DFT results

Crystal; Space group; Method; Volume [Å³/atom]; experimental value
InTe2; I4/m; r2SCAN+rVV10; 34.0; -
LaYIrO5; Pmmn; r²SCAN; 14.6; -
Sr3WTe5; I-4; r²SCAN; 38.1; -
Ti7Ge; P-6m2; r²SCAN; 16.8; -
Co3Ir; P63/mmc; r²SCAN; 11.8; -
Fe10AlB3; Fm-3m; r²SCAN; 10.8; -
Fe2Ga2Ge3; P-4m2; r²SCAN; 17.8; -
ThC; C2/m; r²SCAN; 19.8; ThC (Fm-3m): volume 24.46 Å³/atom (diffraction)